Calculated properties

| crystal | space group | functional | remark | energy of formation [eV per atom] | measured |
|---|---|---|---|---|---|
| rock-salt gallium mononitride | - | LDA | - | -0.35 | GaN (P63mc): formation enthalpy = -0.81 eV/atom (298 K, thermochemical tables) |
| monoclinic Mo2GaC | No. 12 | PET-OMat-S (machine-learned potential) | - | -0.09 | - |
| cubic WMnCrAl | No. 216 | MACE-MPA-0 (machine-learned potential) | - | -0.12 | - |
| rhombohedral NaLi2BiBr6 | No. 146 | PBEsol | - | -1.35 | - |
| tetragonal BaMg2In2 | No. 139 | rSCAN | doubtful: it includes the strain energy of another functional's geometry | -0.42 | - |
| AlGaTe2 | Cm | r²SCAN+rVV10 | doubtful: it includes the strain energy of another functional's geometry | -0.44 | - |
| PbCdSn2Sb4 | I-4 | r²SCAN | - | 0.05 | - |
| tetragonal CaCu2Sn | No. 123 | LDA | - | -0.09 | - |
| triclinic Zn2Hf2SO5 | No. 1 | r²SCAN | - | -2.57 | - |
| monoclinic HfSn2PtS8 | No. 12 | SevenNet-0 (machine-learned potential) | - | -0.63 | - |
| monoclinic strontium zirconium trioxide | No. 12 | PBEsol | - | -3.28 | SrZrO3 (Pnma): formation enthalpy = -1767.3 kJ/mol, or -3.6634 eV/atom (298 K) |
| tetragonal ordered ZrSiTe0.5Se0.5 | No. 99 | LDA | doubtful: it includes the strain energy of another functional's geometry | -1.00 | - |
| trigonal TaW2MoP4 | No. 156 | SCAN | - | -0.55 | - |
| Cd4S2SeTe | P-4m2 | PBEsol | - | -0.54 | - |
| InGaAl3N5 | R3m | r²SCAN | - | -1.08 | - |
| orthorhombic Ta2IrCo5 | No. 38 | rMS-RPBEl | - | -0.29 | - |
| tetragonal AgScSiSe4 | No. 82 | PET-MAD-S 1.6 (machine-learned potential) | - | -0.85 | - |
| tetragonal NaGaSnS4 | No. 82 | r²SCAN+SOC | - | -0.86 | - |
| orthorhombic BiInS3 | No. 36 | r²SCAN+D3(BJ) | - | -0.64 | - |
| HfZrTiTe6 | P312 | LDA | - | -0.80 | - |
| trigonal CaInSnH | No. 156 | r²SCAN | - | -0.36 | - |
| hexagonal SrMgZn4 | No. 191 | r²SCAN+SOC | - | -0.25 | - |
| triclinic SrCu2SiS3Se | No. 1 | PBEsol | - | -0.88 | - |
| Ti2FeIr2NiAl2 | P-4m2 | HSE06 | - | -0.85 | - |
| rhombohedral PdNiSn4 | No. 166 | PBEsol | - | -0.33 | - |
| cubic MgY3N | No. 221 | WC | - | -0.89 | - |
| cubic LiScIrAs | No. 216 | PBEsol | - | -0.76 | - |
| tetragonal YHfAs | No. 129 | HSE06 | - | -1.05 | - |
| orthorhombic Li3TaSe2Te2 | No. 35 | LDA | doubtful: it includes the strain energy of another functional's geometry | -0.76 | - |
| RhAl3S6 | R-3 | PET-OMat-S (machine-learned potential) | - | -0.86 | - |
| tetragonal AlY2Sc | No. 123 | r²SCAN | - | -0.20 | - |
| trigonal ordered Hg0.125Zn0.875S0.875Se0.125 | No. 156 | r²SCAN | - | -0.87 | - |